DFT results

BaHfMoO6 in F-43m was studied in DFT (PBE) (remark: without LO-TO splitting), where its highest-frequency Γ mode without LO–TO splitting equals 852 cm⁻¹. TaP in I41md was studied in DFT (PBEsol) (remark: without LO-TO splitting), where its highest-frequency Γ mode without LO–TO splitting equals 410 cm⁻¹. When it is measured, the highest zone-centre phonon is 410.9 cm⁻¹ (non-centrosymmetric body-centred tetragonal (NbAs type), single crystal, 300 K, polarized micro-Raman). RhCoCuNi in C2 was studied in DFT (PBE), where its density equals 9.699 g/cm3, its avg. NN distance r_NN equals 2.503 Å, its lattice parameter a equals 8.440 Å, its lattice parameter b equals 8.982 Å, its unit cell dimension c equals 6.614 Å and its interaxial angle β in the conventional cell equals 129.1 degrees. Within WC, GaIn2ScO6 in R3 is found to have a theoretical min. direct gap of 2.571 eV. GeSi3 in Pmn2_1 (+1.5% biaxial strain in the (001) plane, other dimensions held) was studied in DFT (PBEsol), where its hole effective mass (harmonic mean over directions) equals 0.175 m_e, its E_strain equals 5.639 meV per atom and its average in-plane normal stress (+ tensile, − compressive) equals 2.885 GPa. ZnMgO2 in R-3m was studied in DFT (PBE) (remark: doubtful: it includes the strain energy of another functional's geometry), where its formation enthalpy equals -1.95 eV per atom. Within r²SCAN+rVV10, rock-salt TiN in Fm-3m (+0.75% biaxial strain in the (001) plane) (remark: without LO-TO splitting) is found to have a highest-frequency Γ mode without LO–TO splitting of 540 cm⁻¹. A 2D sheet of HfS2 (on the lattice of TiS2) was studied in HSEsol, where its theoretical bandgap energy equals 0.98 eV. AlSc2InN4 in P-4m2 was studied in HSEsol, where its theoretical bandgap energy equals 2.82 eV. Within MACE-MPA-0 (machine-learned potential), ScGa5N6 in R3 is found to have a stiffness matrix element C44 of 73.07 GPa, a polycrystalline Poisson's ratio ν (Hill average) of 0.263, a v_L (polycrystal) of 6.897 km/s, a polycrystalline shear wave velocity of 3.913 km/s and a θ_D from elastic constants of 565.6 K. Ta2ScAlO8 in P2 was studied in PBE0, where its theoretical bandgap energy equals 5.95 eV. A 2D sheet of AlCl3 was studied in PET-MAD-S 1.6+D3(BJ) (machine-learned potential) (remark: without LO-TO splitting), where its highest-frequency Γ mode without LO–TO splitting equals 490 cm⁻¹.